Calculations on the (110) surface of NaC [I41/acd] (12.0 Å film) with PBE+D4 (remark: doubtful: it includes the strain energy of another functional's geometry) yield a surface energy per unit area of 0.50 J m-2.
With vdW-DF, we obtain for the (010) surface of Sc3InAlN5 [Imm2] (9.0 Å film) (remark: doubtful: it includes the strain energy of another functional's geometry) a surface energy per unit area of 1.02 J m-2.
With MACE-MPA-0 (machine-learned potential), we obtain for HfSiO4 [P6_3mc] a volume of 23.4 Å³ per atom. As measured, HfSiO4 (I41/amd) has a volume of 10.73 Å³/atom (diffraction).
Calculations on a C-on-N substitution (C_N) (next to 1 Al and 3 Ga) in ordered Ga0.5Al0.5N [R3m] (1 in every 14 substituted) with PBE (remark: doubtful: the moment doesn't fit the electron count, so bands are partly filled on this k-mesh) yield a M_tot per cell of 0.786 μB and a max. atomic spin moment ms of 0.162 μB.
Calculations on the (010) facet of Ta2O5 [Cmmm] (t_film = 13.0 Å) with PBE yield an IP of 5.53 eV.
With r2SCAN+rVV10, we obtain for a sheet of SnGeS2 [Pmc21] (2 layers) (remark: doubtful) an IP of 5.18 eV.
With PBE, we obtain for the neutral Ga vacancy (V_Ga) in GaNbC2 [P6_3mc] (32-atom supercell, elemental reference states) (remark: doubtful) a formation energy of 4.56 eV.
With PBEsol, we obtain for the neutral Li vacancy (V_Li) in LiInTe2 [P3m1] (supercell of 36 atoms) a mean radial shift ⟨Δr⟩ of the defect's first neighbours (negative if inward) of -0.316 Å and a maximum host-atom displacement Δr_max of 0.400 Å.
Calculations on TiBrCl3 [P1] with r2SCAN+D3(BJ) (remark: doubtful) yield a harmonic mean of the directional hole effective masses of 1.901 m_e.
With PBEsol, we obtain for hexagonal Gd2O3 [P-3m1] a volume of 13.9 Å³ per atom. Measurements on Gd2O3 (Ia-3) find a volume of 15.70 Å³/atom (diffraction).
Calculations on a neutral Al-on-Ga antisite (site 2 of 2) in In2Ga2AlAs5 [Cm] (30-atom cell, from the pure elements) with MACE-MPA-0+D3(BJ) (machine-learned potential) yield a formation energy of -0.21 eV.
Calculations on the (0001) facet of Mn3Ga [P6_3/mmc] (t_film = 8.1 Å) with LDA yield a net magnetic moment μ of 0.21 Bohr magnetons per atom.
Calculations on the (001) facet of BiPO4 [Cmcm] (t_film = 14.4 Å) with r2SCAN yield an IP of 7.51 eV.
Calculations on a (10-10) film of TaMoN2 (thickness: approx. 7 Å) with PBEsol yield a cell length a of 2.863 Å, a unit-cell parameter b of 5.735 Å, an average nearest-neighbor distance of 2.120 Å and a geometric thickness (center to center of the outermost atoms) of 6.216 Å.
Calculations on the (11-20) facet of ZrRuN2 [R-3m] (t_film = 9.9 Å) with PBEsol yield a surface energy per unit area of 3.07 J m-2.
Calculations on the (100) facet of AlB2N3 [Imm2] (t_film = 8.2 Å) with LDA (remark: doubtful: it includes the strain energy of another functional's geometry) yield a surface energy per unit area of 2.12 J m-2.
Calculations on LuReNiAl [F-43m] with MACE-MPA-0 (machine-learned potential) yield a volume of 15.7 Å³ per atom.
With HSE06@PBE, we obtain for a sheet of GaSe [C2/m] (3 layers) a CBM depth below vacuum of 3.57 eV. When GaSe (phase not stated) is measured, the electron affinity is 3.35 eV.
Calculations on the (110) facet of NaNO2 [Imm2] (t_film = 14.8 Å) with r2SCAN yield a CBM depth below vacuum of 3.23 eV.
Calculations on CuRu3 [Pm-3m] with PBEsol yield an E_form of 0.39 eV per atom.
Calculations on the (010) facet of FeCoNi [Imm2] (t_film = 7.0 Å) with LDA yield a workfunction of 5.06 eV.
Calculations on the (100) facet of orthorhombic MgSiN2 [Pna2_1] (t_film = 13.2 Å) with AM05 yield an IP of 4.58 eV.
Calculations on a neutral Cu-on-Se antisite in Cu3Se2 [Cm] (30-atom cell, Cu-rich) with PET-MAD-S 1.6 (machine-learned potential) yield a formation energy of 1.67 eV.
Calculations on a sheet of ordered MoS1.5Se0.5 [P2_1/m] (N = 2 layers) with optB88-vdW yield an IP of 5.20 eV.